Computed values

[DFT-PBEsol] ferroelectric LiTaO3, under an applied pressure of 5 GPa: V/N = 10 Å3/atom; vs lab value: LiTaO3 (R3c) at ambient pressure: volume 10.56 Å³/atom (diffraction)
[DFT-r2SCAN] Li2AcBSeS3 (space group Cm): static dielectric constant κ = 11
[SevenNet-l3i5+D3(BJ) (machine-learned potential)] Cu2HgTiSSe3 (space group Cm), under +4.5% shear between [001] and [010] (remark: without LO-TO splitting): highest-frequency Γ mode without LO–TO splitting = 411 cm^-1
[DFT-r2SCAN] NaLiCs2S2 (space group C2/m) (remark: doubtful): hole conductivity effective mass (directional harmonic mean) = 1.294 mₑ
[GFN1-xTB (tight binding)] SnGe5 (space group P3m1), under an applied pressure of 4.5 GPa: lowest Γ-point phonon frequency excluding acoustic modes (imaginary reported as negative) = 27.93 cm^-1
[DFT-PBEsol] Mo6Sn2O (space group Fm-3m): density of states within about 0.2 eV of the Fermi energy = 0.840 states/eV per atom, Voigt–Reuss–Hill shear modulus = 47.48 GPa, aggregate Young's modulus Y (VRH) = 132.8 GPa, C11 = 290.6 GPa, C12 = 181.2 GPa, C44 = 43.19 GPa
[TASK] Sr2CuO2I (space group R-3m): calculated Eg = 3.3 eV
[HSE06+D3(BJ)] AgSbS2 (space group Pnma) (remark: without LO-TO splitting): highest-frequency Γ mode without LO–TO splitting = 360 cm^-1
[DFT-HSE06] CrRu2Ga (space group Fm-3m) (remark: doubtful): density of states within about 0.2 eV of the Fermi energy = 0.438 states/eV per atom, spin polarization near the Fermi level = 28.96 %, largest single-site spin moment (m_max) = 2.991 μB
[evGW0@PBEsol] HfZrSnS6 (space group Cm), +2% biaxial strain in the (001) plane: calculated direct gap Eg,dir = 1.984 eV
[DFT-PBEsol] Rb2LiRhBr6 (space group P-3m1), +3% uniaxial strain along [11-20], other dimensions held: strain-induced change in total energy = 1.949 meV atom⁻¹, axial stress under uniaxial loading (tensile positive) = 0.663 GPa
[AM05] geikielite (MgTiO3) (space group R-3): calculated direct gap Eg,dir = 3.618 eV; vs lab value: band gap 3.7 eV (geikielite)
[DFT-PBEsol] MgZnCd2S2Se2 (space group Pm): bulk elastic modulus = 58 GPa
[DFT-PBEsol] GaAl2N3 (space group I4/mmm), ε_biax = -2.4% in the (001) plane: strain-induced change in total energy = 15.55 meV atom⁻¹, average in-plane stress (σxx + σyy)/2 (tensile > 0) = -12.49 GPa
[DFT-HSE06] BaHgAsH (space group P4/nmm) (remark: doubtful: it relaxed to a cell whose proportions differ from the given one's by over 8%; without LO-TO splitting): highest-frequency Γ mode without LO–TO splitting = 766 cm^-1
[r²SCAN+D3(BJ)-ATM] SrSnN2O8 (space group C2/m) (remark: doubtful): hole conductivity effective mass (directional harmonic mean) = 2.131 mₑ
[HISS] HfPd6Zn (space group P4/mmm), +1.5% biaxial strain in the (001) plane: density of states within about 0.2 eV of the Fermi energy = 0.385 states/eV per atom, strain-induced change in total energy = 3.377 meV atom⁻¹, average in-plane stress (σxx + σyy)/2 (tensile > 0) = 2.482 GPa
[SevenNet-0 (machine-learned potential)] Rb4CdP2 (space group R-3m): formation energy per atom = -0.3 eV per atom
[DFT-HSE06] TaMo5 (space group P2/m), -2% uniaxial deformation along [100]: density of states within about 0.2 eV of the Fermi energy = 0.400 states/eV per atom, strain-induced change in total energy = 5.776 meV atom⁻¹, axial stress under uniaxial loading (tensile positive) = -5.251 GPa
[DFT-HSE06] Cu2AlGaTe4 (space group I-4): unit-cell parameter a = 6.068 Å, c-axis lattice parameter = 12.02 Å, calculated density = 5.511 g/cm3, average nearest-neighbour interatomic distance = 2.609 Å
[DFT-HSE06] Ir2InPb (space group P4/mmm), on the lattice of Ir2InGa (remark: without LO-TO splitting): highest-frequency Γ mode without LO–TO splitting = 237 cm^-1
[DFT-r2SCAN] V2GaC MAX phase, ε_biax = -1.5% in the (0001) plane: lowest Γ-point phonon frequency excluding acoustic modes (imaginary reported as negative) = 99.19 cm^-1
[DD-r²SCANH] ScGaN2 (space group P3m1), -4.5% uniaxial strain along [1-100], other dimensions held: calculated Eg = 3.9 eV
[DFT-HSE06] wolframite-type ScTaO4 (space group P2/c), -0.75% biaxial strain in the (010) plane (remark: without LO-TO splitting): highest-frequency Γ mode without LO–TO splitting = 848 cm^-1